Calculated properties

At the r²SCAN level, SnTa₂O₆ (space group Cm, No. 8) shows a theoretical energy gap of 2.8 eV. According to r²SCAN, TiGa₃ (space group Pm-3m, No. 221) has a theoretical energy gap of 0.0 eV. Experiment gives TiGa3 (tetragonal, I4/mmm) a band gap of 0 eV (a metal, no gap). At the HSE06 level, alpha-GeSe shows a theoretical energy gap of 1.3 eV. Experiment gives it a band gap of 1.2 eV (optical). At the an optimally tuned hybrid with spin-orbit coupling level, PbYBiZrO₆ (space group Pc, No. 7) shows a theoretical energy gap of 2.8 eV. According to r²SCAN, indium β-alumina (InAl₁₁O₁₇) has a theoretical energy gap of 4.1 eV. At the HSE06 level, HfO₂ (space group Pmn2₁, No. 31) shows a theoretical energy gap of 5.5 eV. Experiment gives HfO2 (phase not stated) a band gap of 6.0 eV. At the HSE06 level, BiNb₃O₉ (space group Pc, No. 7) shows a theoretical energy gap of 4.1 eV. At the HSE06 level, YAsO₃ (space group C2/c, No. 15) shows a theoretical energy gap of 4.5 eV.